{"compound": "Cd2SeTe", "space_group": "Cm", "system": "+2% biaxial strain in the (001) plane, other dimensions held", "method": "PET-OMAD-S (machine-learned potential)", "energy relative to the unstrained cell [meV/atom]": 7.535, "mean in-plane stress, positive in tension [GPa]": 1.849}
{"compound": "V₂RuCoSi₂", "space_group": "Pmn2₁", "system": "[010]–[001] shear strain: +2.4%", "method": "WC", "density of states within about 0.4 eV of the Fermi level [states/eV per atom]": 0.932, "energy relative to the unstrained cell [meV/atom]": 2.377, "shear stress [GPa]": 2.541}
{"compound": "aluminium monosulfide", "system": "isolated sheet, using the GaS cell parameters", "method": "HSE06@PBE", "electron affinity [eV]": 3.67}
{"compound": "Y₃ScO₆", "space_group": "Cmc2₁", "method": "TPSS", "calculated band gap [eV]": 3.91}
{"compound": "SrVSiO₅", "space_group": "C2/c", "method": "r²SCAN", "net magnetic moment [μB per atom]": 0.12}
{"compound": "4H-carborundum", "system": "under uniaxial strain of -2.4% in the [0001] direction", "method": "revPBE", "volume [Å³ per atom]": 10.5, "measured": "unstrained SiC (51-layer polytype, R3m): volume 10.34 Å³/atom (diffraction)"}
{"compound": "ordered Ga₀.₅Al₀.₅P₀.₅Sb₀.₅", "space_group": "R3m", "system": "using the GaAlAsSb cell parameters", "method": "GGA-PBEsol", "remark": "doubtful", "density of states within about 0.2 eV of the Fermi level [states/eV per atom]": 0.046}
{"compound": "sodium indium double tungstate", "space_group": "P2", "method": "PBEsol0", "remark": "doubtful: it includes the strain energy of another functional's geometry", "energy relative to the P2/c order with 0% unlike pairs [meV/atom]": 7.516}
{"compound": "Ba₃ZrHf₂O₉", "space_group": "P3̄m1", "method": "SevenNet-0+D3(BJ) (machine-learned potential)", "formation energy [eV per atom]": -3.46}
{"compound": "CoAgAlAs", "space_group": "Pm", "method": "GGA-PBE", "density of states within about 0.2 eV of the Fermi level [states/eV per atom]": 0.581}
{"compound": "Mn₃NiCu₂Al₆", "space_group": "P2/m", "method": "GGA-PBEsol", "calculated band gap [eV]": 0.00}
{"compound": "Ba2ZrTiO6", "space_group": "P4/mmm", "system": "-0.75% biaxial strain in the (001) plane", "method": "optB88-vdW", "hole mass (harmonic mean over directions) [m_e]": 1.268}